First-principles data

a Pourbaix diagram (r²SCAN, with tabulated energies of ions and oxides) run on AlHfNi (P-62m), pH: 7 finished: energy above the Pourbaix hull at pH = 7 and E = 1.23 V = 6.65 eV atom⁻¹, proportion of atoms other than O and H forming aqueous or gaseous species at 1.23 V and pH 7 = 33 %, volume of oxygen-bearing solid decomposition products relative to the original volume at 1.23 V and pH 7 = 1.8
a Pourbaix diagram (r²SCAN, with tabulated energies of ions and oxides) run on AlC3Ta4 MAX phase, pH: 7 finished: energy above the Pourbaix hull at pH = 7 and E = 1.23 V = 6.99 eV atom⁻¹, proportion of atoms other than O and H forming aqueous or gaseous species at 1.23 V and pH 7 = 38 %, volume of oxygen-bearing solid decomposition products relative to the original volume at 1.23 V and pH 7 = 1.8
a Pourbaix diagram (r²SCAN, with tabulated energies of ions and oxides) run on hexagonal La2O2S (P-3m1), pH: 7 finished: energy above the Pourbaix hull at pH = 7 and E = 1.23 V = 1.91 eV atom⁻¹, proportion of atoms other than O and H forming aqueous or gaseous species at 1.23 V and pH 7 = 100 %, volume of oxygen-bearing solid decomposition products relative to the original volume at 1.23 V and pH 7 = 0.0
a Pourbaix diagram (r²SCAN, with tabulated energies of ions and oxides) run on ZnMoN2 (P63mc), pH: 7 finished: energy above the Pourbaix hull at pH = 7 and E = 1.23 V = 2.82 eV atom⁻¹, proportion of atoms other than O and H forming aqueous or gaseous species at 1.23 V and pH 7 = 100 %, volume of oxygen-bearing solid decomposition products relative to the original volume at 1.23 V and pH 7 = 0.0
a Pourbaix diagram (r²SCAN, with tabulated energies of ions and oxides) run on Al2GeMgN4 (I-42m), pH: 7 finished: energy above the Pourbaix hull at pH = 7 and E = 1.23 V = 2.94 eV atom⁻¹, proportion of atoms other than O and H forming aqueous or gaseous species at 1.23 V and pH 7 = 62 %, volume of oxygen-bearing solid decomposition products relative to the original volume at 1.23 V and pH 7 = 1.1
a Pourbaix diagram (r²SCAN, with tabulated energies of ions and oxides) run on X2-O5SiY2, pH: 7 finished: energy above the Pourbaix hull at pH = 7 and E = 1.23 V = 0.03 eV atom⁻¹, proportion of atoms other than O and H forming aqueous or gaseous species at 1.23 V and pH 7 = 100 %, volume of oxygen-bearing solid decomposition products relative to the original volume at 1.23 V and pH 7 = 0.0
a Pourbaix diagram (r²SCAN, with tabulated energies of ions and oxides) run on CHf2N (R-3m), pH: 7 finished: energy above the Pourbaix hull at pH = 7 and E = 1.23 V = 5.43 eV atom⁻¹, proportion of atoms other than O and H forming aqueous or gaseous species at 1.23 V and pH 7 = 50 %, volume of oxygen-bearing solid decomposition products relative to the original volume at 1.23 V and pH 7 = 1.4
a Pourbaix diagram (r²SCAN, with tabulated energies of ions and oxides) run on InIr2O6 (P21/m), pH: 7 finished: energy above the Pourbaix hull at pH = 7 and E = 1.23 V = 0.10 eV atom⁻¹, proportion of atoms other than O and H forming aqueous or gaseous species at 1.23 V and pH 7 = 0.00 %, volume of oxygen-bearing solid decomposition products relative to the original volume at 1.23 V and pH 7 = 1.2
a Pourbaix diagram (r²SCAN+U, with tabulated energies of ions and oxides) run on Ba3Cr4O32P8Y (C2), pH: 7 finished: energy above the Pourbaix hull at pH = 7 and E = 1.23 V = 0.17 eV atom⁻¹, proportion of atoms other than O and H forming aqueous or gaseous species at 1.23 V and pH 7 = 50 %, volume of oxygen-bearing solid decomposition products relative to the original volume at 1.23 V and pH 7 = 0.6
a Pourbaix diagram (r²SCAN, with tabulated energies of ions and oxides) run on LaZn2PN4 (I-42m), pH: 7 finished: energy above the Pourbaix hull at pH = 7 and E = 1.23 V = 2.93 eV atom⁻¹, proportion of atoms other than O and H forming aqueous or gaseous species at 1.23 V and pH 7 = 75 %, volume of oxygen-bearing solid decomposition products relative to the original volume at 1.23 V and pH 7 = 0.8
a Pourbaix diagram (r²SCAN, with tabulated energies of ions and oxides) run on zinc-blende MgSe (F-43m), pH: 7 finished: energy above the Pourbaix hull at pH = 7 and E = 1.23 V = 3.54 eV atom⁻¹, proportion of atoms other than O and H forming aqueous or gaseous species at 1.23 V and pH 7 = 100 %, volume of oxygen-bearing solid decomposition products relative to the original volume at 1.23 V and pH 7 = 0.0
a Pourbaix diagram (r²SCAN, with tabulated energies of ions and oxides) run on Ca5Ga6O14 (Cmc21), pH: 7 finished: energy above the Pourbaix hull at pH = 7 and E = 1.23 V = 0.24 eV atom⁻¹, proportion of atoms other than O and H forming aqueous or gaseous species at 1.23 V and pH 7 = 46 %, volume of oxygen-bearing solid decomposition products relative to the original volume at 1.23 V and pH 7 = 0.5
a Pourbaix diagram (r²SCAN, with tabulated energies of ions and oxides) run on Ba2Bi2O5 (P21/c), pH: 7 finished: energy above the Pourbaix hull at pH = 7 and E = 1.23 V = 0.39 eV atom⁻¹, proportion of atoms other than O and H forming aqueous or gaseous species at 1.23 V and pH 7 = 50 %, volume of oxygen-bearing solid decomposition products relative to the original volume at 1.23 V and pH 7 = 0.5
a Pourbaix diagram (r²SCAN, with tabulated energies of ions and oxides) run on CaF2 (Pnma), pH: 7 finished: energy above the Pourbaix hull at pH = 7 and E = 1.23 V = 0.19 eV atom⁻¹, proportion of atoms other than O and H forming aqueous or gaseous species at 1.23 V and pH 7 = 100 %, volume of oxygen-bearing solid decomposition products relative to the original volume at 1.23 V and pH 7 = 0.0
a Pourbaix diagram (r²SCAN, with tabulated energies of ions and oxides) run on RhRu6Ta5 (Immm), pH: 7 finished: energy above the Pourbaix hull at pH = 7 and E = 1.23 V = 5.23 eV atom⁻¹, proportion of atoms other than O and H forming aqueous or gaseous species at 1.23 V and pH 7 = 0.00 %, volume of oxygen-bearing solid decomposition products relative to the original volume at 1.23 V and pH 7 = 2.3
a Pourbaix diagram (r²SCAN, with tabulated energies of ions and oxides) run on Sr4SnO6 (R-3c), pH: 7 finished: energy above the Pourbaix hull at pH = 7 and E = 1.23 V = 0.66 eV atom⁻¹, proportion of atoms other than O and H forming aqueous or gaseous species at 1.23 V and pH 7 = 80 %, volume of oxygen-bearing solid decomposition products relative to the original volume at 1.23 V and pH 7 = 0.2
a Pourbaix diagram (r²SCAN, with tabulated energies of ions and oxides) run on Ga2Se2Te (I41md), pH: 7 finished: energy above the Pourbaix hull at pH = 7 and E = 1.23 V = 3.56 eV atom⁻¹, proportion of atoms other than O and H forming aqueous or gaseous species at 1.23 V and pH 7 = 40 %, volume of oxygen-bearing solid decomposition products relative to the original volume at 1.23 V and pH 7 = 0.6
a Pourbaix diagram (r²SCAN, with tabulated energies of ions and oxides) run on ordered In0.5Al0.5N (Pmc21), pH: 7 finished: energy above the Pourbaix hull at pH = 7 and E = 1.23 V = 2.89 eV atom⁻¹, proportion of atoms other than O and H forming aqueous or gaseous species at 1.23 V and pH 7 = 50 %, volume of oxygen-bearing solid decomposition products relative to the original volume at 1.23 V and pH 7 = 2.2
a Pourbaix diagram (r²SCAN+rVV10, with tabulated energies of ions and oxides) run on BiGa2P (I-42d), pH: 7 finished: energy above the Pourbaix hull at pH = 7 and E = 1.23 V = 5.31 eV atom⁻¹, proportion of atoms other than O and H forming aqueous or gaseous species at 1.23 V and pH 7 = 0.00 %, volume of oxygen-bearing solid decomposition products relative to the original volume at 1.23 V and pH 7 = 1.3
a Pourbaix diagram (r²SCAN, with tabulated energies of ions and oxides) run on CuGdIn (P-62m), pH: 7 finished: energy above the Pourbaix hull at pH = 7 and E = 1.23 V = 4.69 eV atom⁻¹, proportion of atoms other than O and H forming aqueous or gaseous species at 1.23 V and pH 7 = 33 %, volume of oxygen-bearing solid decomposition products relative to the original volume at 1.23 V and pH 7 = 1.3
a Pourbaix diagram (r²SCAN, with tabulated energies of ions and oxides) run on AsGaSZn (R3m), pH: 7 finished: energy above the Pourbaix hull at pH = 7 and E = 1.23 V = 4.38 eV atom⁻¹, proportion of atoms other than O and H forming aqueous or gaseous species at 1.23 V and pH 7 = 42 %, volume of oxygen-bearing solid decomposition products relative to the original volume at 1.23 V and pH 7 = 1.0
a Pourbaix diagram (r²SCAN, with tabulated energies of ions and oxides) run on SnGeO4 (Cmmm), pH: 7 finished: energy above the Pourbaix hull at pH = 7 and E = 1.23 V = 0.06 eV atom⁻¹, proportion of atoms other than O and H forming aqueous or gaseous species at 1.23 V and pH 7 = 50 %, volume of oxygen-bearing solid decomposition products relative to the original volume at 1.23 V and pH 7 = 0.6
a Pourbaix diagram (r²SCAN+rVV10, with tabulated energies of ions and oxides) run on Ta3Te2 (I4/mmm), pH: 7 finished: energy above the Pourbaix hull at pH = 7 and E = 1.23 V = 7.07 eV atom⁻¹, proportion of atoms other than O and H forming aqueous or gaseous species at 1.23 V and pH 7 = 40 %, volume of oxygen-bearing solid decomposition products relative to the original volume at 1.23 V and pH 7 = 1.1
a Pourbaix diagram (r²SCAN+rVV10, with tabulated energies of ions and oxides) run on AgGaHg2Se4 (I-42m), pH: 7 finished: energy above the Pourbaix hull at pH = 7 and E = 1.23 V = 2.19 eV atom⁻¹, proportion of atoms other than O and H forming aqueous or gaseous species at 1.23 V and pH 7 = 88 %, volume of oxygen-bearing solid decomposition products relative to the original volume at 1.23 V and pH 7 = 0.1